DFT results

ZrMoZn₄ in F4̄3m, #216 by SevenNet-0 (machine-learned potential) => volume per atom 15.2 Å3/atom
fluorite-type PtAl₂, -2.4% axial strain in the [001] direction by HSE06 => volume per atom 17.0 Å3/atom [lab value: unstrained PtAl2 (Fm-3m): volume 17.20 Å³/atom (diffraction)]
Mg₂LaSc₃Zr₂O₂ in Fmmm, #69 by r²SCAN => volume per atom 19.2 Å3/atom
N₂O in Pnma, #62 by PET-OMAD-S+D3(BJ) (machine-learned potential) => volume per atom 15.9 Å3/atom
AlB₄P₃As₂ in R3m, #160, pressurized to 6 GPa by GFN1-xTB (tight binding) => volume per atom 13.5 Å3/atom
InAl3Sb2As2 in Cm, +1.6% biaxial strain in the (010) plane by r²SCAN => volume per atom 28.0 Å3/atom
SrAuP in P6̄m2, #187 by PBEsol => volume per atom 22.6 Å3/atom
Pb₃CdTe₄ in Cmmm, #65 by r²SCAN => volume per atom 33.1 Å3/atom